| Crystal | Space group | Case | Theory | Remark | Result | lab value |
|---|---|---|---|---|---|---|
| Mg3Sc2Co2 | C2/m, No. 12 | on the lattice of Mg3Y2Co2 | DFT (r2SCAN) | - | DOS near E_F (about ±0.2 eV) 0.596 states/eV per atom | - |
| TiNiCu2 | P21/m, No. 11 | +1% biaxial strain in the (001) plane, other dimensions held | hybrid DFT (HSE06) | - | DOS near E_F (about ±0.2 eV) 0.306 states/eV per atom; E_strain 2.624 meV/atom; direction-averaged in-plane stress σ_ip (positive for tension) 3.292 GPa | - |
| Hf2InSi2 | Immm | - | DFT (r2SCAN) | - | DOS near E_F (about ±0.2 eV) 0.361 states/eV per atom | - |
| fct CoPt | - | +1.12% shear strain between [100] and [001] | WC | - | DOS near E_F (about ±0.2 eV) 1.105 states/eV per atom; mean Fermi velocity ⟨v_F⟩ 3.755 10⁵ m/s; spin polarisation near the Fermi level -64.73 %; highest spin moment of any atom 1.933 μ_B; E_strain 0.758 meV/atom; shearing stress 1.658 GPa | CoPt (P4/mmm): ordered moment 1.7 μB (for Co, on a powder) |
| GeTe3 | P4/mmm, No. 123 | - | DFT (LDA) | doubtful | DOS near E_F (about ±0.2 eV) 0.407 states/eV per atom; mean Fermi velocity ⟨v_F⟩ 10.72 10⁵ m/s | - |
| NbMoCu3Al3 | Pmm2, No. 25 | - | vdW-DF-C09 | - | DOS near E_F (about ±0.2 eV) 0.568 states/eV per atom | - |
| MnGa4 | Im-3m, No. 229 | +2% biaxial strain in the (110) plane | LDA (VWN) | not the ground state | DOS near E_F (about ±0.2 eV) 0.515 states/eV per atom; spin polarisation near the Fermi level 38.68 %; highest spin moment of any atom 0.509 μ_B | MnGa4 (Im-3m): ordered moment 0.8 μB (for Mn, at 1.5 K, by neutron powder diffraction, on a polycrystal) |
| Pt7Pd | Fm-3m, No. 225 | - | hybrid DFT (HSE06) | - | DOS near E_F (about ±0.2 eV) 0.998 states/eV per atom | - |
| MoNi2 | P6/mmm, No. 191 | - | TPSS | - | DOS near E_F (about ±0.2 eV) 0.879 states/eV per atom; mean Fermi velocity ⟨v_F⟩ 3.990 10⁵ m/s | - |
| Be2GeSiBi4 | I-4, No. 82 | - | DFT-PBEsol | - | DOS near E_F (about ±0.2 eV) 0.052 states/eV per atom | - |
| ZnCd3Te4 | Pm-3m, No. 221 | - | hybrid DFT (HSE06) | - | DOS near E_F (about ±0.2 eV) 0.268 states/eV per atom; G_Hill 21.42 GPa; Hill Young's modulus E_H 56.78 GPa; C11 87.50 GPa; C12 37.46 GPa; C44 19.31 GPa | - |
| La2Rh4CoBi3 | P-4m2 | - | r2SCAN+SOC | - | DOS near E_F (about ±0.2 eV) 0.612 states/eV per atom; highest spin moment of any atom 2.102 μ_B; largest absolute orbital contribution to an atom's magnetic moment 0.090 μ_B | - |
| Pt2Si3 | P-3m1, No. 164 | on the lattice of Pt2Al3 | hybrid DFT (HSE06) | - | DOS near E_F (about ±0.2 eV) 0.337 states/eV per atom | - |
| Cu2HgPbSeTe3 | Cm, No. 8 | on the lattice of Cu2HgGeSeTe3 | hybrid DFT (HSE06) | - | DOS near E_F (about ±0.2 eV) 0.061 states/eV per atom | - |
| LaRu2GeSi | I4mm, No. 107 | +2.25% biaxial strain in the (001) plane | SCAN | - | DOS near E_F (about ±0.2 eV) 0.426 states/eV per atom | - |
| PtRu8 | I4/mmm, No. 139 | on the lattice of PtNi8 | DFT (r2SCAN) | - | DOS near E_F (about ±0.2 eV) 0.759 states/eV per atom | - |